According to r2SCAN+rVV10, rocksaline MgWN2 has a mean atomic volume of 9.6 Å^3/atom.
At the r2SCAN+rVV10 level, PbBe4Hf4Te4 (space group C2/m, No. 12) shows a mean atomic volume of 21.2 Å^3/atom.
At the r2SCAN+U level, spinel CoFe2O4 (space group Fd-3m) shows a mean atomic volume of 10.8 Å^3/atom.
According to r2SCAN+rVV10, indium monochloride (space group I-42m, No. 121) has a mean atomic volume of 28.0 Å^3/atom. In the lab, InCl (P213) shows a volume of 29.56 Å³/atom (diffraction).
According to r²SCAN, Nb16Sn5C12 (space group P-6m2) has a mean atomic volume of 13.9 Å^3/atom.
At the r2SCAN+U level, KNiMnSbO6 (space group P6322, No. 182) shows a mean atomic volume of 14.7 Å^3/atom.
At the r²SCAN level, GdAl23ZrSi5O48 (space group Pm, No. 6) shows a mean atomic volume of 9.8 Å^3/atom.
According to r²SCAN, Li13Zn11N12 (space group P1, No. 1) has a mean atomic volume of 9.5 Å^3/atom.